First-principles data

1. cubic thoria (ThO2) (space group Fm-3m, No. 225), on the r2SCAN structure: mTASK computed lowest direct bandgap 6.17 eV; vs experiment: band gap 5.4 eV (fluorite (cubic), single crystal, spectroscopic ellipsometry)